Crystal & Symmetry & System & expt. & Theory & Remark & V/N [Å^3/atom] \\
\hline
W2SeTe3 & P3m1 & at 4.5 GPa & - & DFT-LDA & - & 21.1 \\
CrBr3 & R-3 & - & volume 25.74 Å³/atom (diffraction) & rVV10 & - & 26.8 \\
NbP & I41md & -0.8% biaxial strain in the (001) plane & - & GGA-PBEsol & - & 15.4 \\
orthorhombic ruthenium cobalt palladium silicide (RuCo$_{2}$PdSi$_{8}$) & #47 & - & - & r2SCAN+rVV10 & - & 13.7 \\
monoclinic MgZnAs$_{2}$O$_{7}$ & #5 & C2 order with 100% unlike pairs & - & GGA-PBEsol & doubtful: the cell's symmetry or starting geometry may have kept it from a lower structure & 11.9 \\
HfSn3O8 & Pmmm & at 4.5 GPa & - & GGA-PBEsol & - & 10.7 \\
trigonal Ge$_{2}$SbScO$_{5}$ & #156 & - & - & rev-vdW-DF2 & - & 14.8 \\
cubic diiron phosphide & #225 & - & Fe2P (P-62m): volume 11.46 Å³/atom (295 K, diffraction) & r²SCAN & doubtful & 11.7 \\
rhombohedral iron vanadium silicide (Fe$_{6}$VSi$_{4}$) & #166 & - & - & GGA-PBE & - & 11.7 \\
tetragonal niobium selenide (Nb$_{2}$Se$_{5}$) & #139 & at 6 GPa & - & AM05 & - & 25.1 \\
cubic perovskite SrCoO3 & Pm-3m & -1% biaxial strain in the (111) plane & unstrained SrCoO3 (Pm-3m): volume 11.23 Å³/atom (diffraction) & SevenNet-l3i5 (machine-learned potential) & - & 11.4 \\
trigonal intermetallic PtHgIn & #156 & -2.4% biaxial strain in the (0001) plane & - & CHGNet 0.3.0 (machine-learned potential) & - & 22.6 \\